Sr$_{2}$CdSb$_{2}$ [Cmc2$_{1}$, no. 36] (uniaxial [001] strain of -1%) was studied in HSE06, where its volume equals 33.9 Å³/atom.

Within vdW-DF3-opt1, CoRhSi4 [I422] is found to have a volume of 13.2 Å³/atom.

Within PBEsol, LaAlTe$_{2}$ [Pm, no. 6] (uniaxial [001] strain of -2.4%) is found to have a volume of 27.8 Å³/atom.

LaTa$_{2}$Ir$_{2}$ [I4/mmm, no. 139] was studied in vdW-DF2, where its volume equals 22.8 Å³/atom.

Within r2SCAN, CrCo$_{3}$ [Pm$\bar{3}$m, no. 221] is found to have a volume of 10.2 Å³/atom.

Experimentally, unstrained Mn2B (I4/mcm) has a volume of 9.29 Å³/atom (diffraction). Within PBEsol, Mn$_{2}$B [I4/mcm, no. 140] ((100) biaxial strain, ε = -1%) is found to have a volume of 8.4 Å³/atom.

Within LDA, Sn2SiC [P3m1] (+1% uniaxial strain along [0001]) is found to have a volume of 20.4 Å³/atom.

Within HSE06, Zn$_{4}$Hg$_{2}$Se$_{4}$TeS [Cm, no. 8] is found to have a volume of 25.5 Å³/atom.

Measurements on Cr3Ir (Pm-3n) find a volume of 12.71 Å³/atom (diffraction). Cr$_{3}$Ir [Pm$\bar{3}$n, no. 223] was studied in r2SCAN-L, where its volume equals 12.3 Å³/atom.

FrOsF6 [R-3m] was studied in HSE03, where its volume equals 20.8 Å³/atom.

Within PBEsol, Cd$_{3}$Se$_{2}$Te [P3m1, no. 156] is found to have a volume of 30.1 Å³/atom.

Within LDA, HfSn$_{3}$S$_{3}$Se$_{5}$ [P3m1, no. 156] is found to have a volume of 23.4 Å³/atom.

As measured, Ti2N (P42/mnm) has a volume of 12.37 Å³/atom (diffraction). Within PBEsol, epsilon-Ti$_{2}$N [P4$_{2}$/mnm, no. 136] is found to have a volume of 12.0 Å³/atom.

SrNbNO$_{2}$ [I4cm, no. 108] (uniaxial [110] strain of -0.5%) was studied in SevenNet-l3i5+D3(BJ) (machine-learned potential), where its volume equals 13.4 Å³/atom.

CoAl$_{2}$ [P$\bar{6}$2m, no. 189] was studied in r2SCAN+rVV10, where its volume equals 12.7 Å³/atom.

Within r2SCAN+SOC, ZrNbV4 [F-43m] is found to have a volume of 15.7 Å³/atom.

Within HSE06, Nb$_{2}$Pt$_{3}$Zn [P4/mmm, no. 123] is found to have a volume of 15.4 Å³/atom.

Experiment gives Ba3Lu4O9 (R3) a volume of 16.24 Å³/atom (diffraction). Ba$_{3}$Lu$_{4}$O$_{9}$ [R32, no. 155] was studied in PBEsol, where its volume equals 15.9 Å³/atom.

In experiments on unstrained AuCu (P4/mmm), the volume is 14.39 Å³/atom (diffraction). Within r2SCAN+SOC, L10 AuCu [P4/mmm] (+1% uniaxial strain along [100]) is found to have a volume of 14.5 Å³/atom.

Ag$_{8}$Al [I4/mmm, no. 139] ((110) biaxial strain, ε = -1.5%) was studied in r2SCAN+SOC, where its volume equals 16.8 Å³/atom.

Within N12, Nb$_{4}$ZnAlC$_{2}$ [P$\bar{6}$m2, no. 187] is found to have a volume of 14.3 Å³/atom.

Be2Zn2Te3Se [C2] was studied in PBEsol, where its volume equals 23.3 Å³/atom.

Within r2SCAN+D3(BJ), 1T-VSe$_{2}$ ((0001) biaxial strain, ε = -0.8%) is found to have a volume of 20.1 Å³/atom.

HfRh2Pt [P4/mmm] was studied in HSE12, where its volume equals 15.1 Å³/atom.

Be4SeO3 [P-43m] was studied in LDA, where its volume equals 8.9 Å³/atom.

Within PBEsol, Zn$_{4}$SeSPo$_{2}$ [I$\bar{4}$, no. 82] (uniaxial [110] strain of +3%) is found to have a volume of 25.6 Å³/atom.

When Li3BN2 (P42/mnm) at ambient pressure is measured, the volume is 9.45 Å³/atom (diffraction). α-Li$_{3}$BN$_{2}$ (at p = 5 GPa) was studied in HSE06, where its volume equals 8.7 Å³/atom.

As measured, unstrained TiCr2 (P63/mmc) has a volume of 14.05 Å³/atom (diffraction). C15 TiCr$_{2}$ ((001) biaxial strain, ε = +3%) was studied in r2SCAN, where its volume equals 13.6 Å³/atom.

Within r2SCAN, LaNi$_{2}$As$_{2}$ [I4/mmm, no. 139] ((001) biaxial strain, ε = +0.75%) is found to have a volume of 17.3 Å³/atom.

Y$_{2}$InO [R$\bar{3}$m, no. 166] was studied in SevenNet-l3i5 (machine-learned potential), where its volume equals 20.0 Å³/atom.

BaZnOTe [P63mc] was studied in PET-OMAD-S (machine-learned potential), where its volume equals 25.1 Å³/atom.

In the lab, Ag3PS4 (Pmn21) shows a volume of 21.32 Å³/atom (diffraction). Within r2SCAN, Ag$_{3}$PS$_{4}$ [Pmn2$_{1}$, no. 31] is found to have a volume of 21.5 Å³/atom.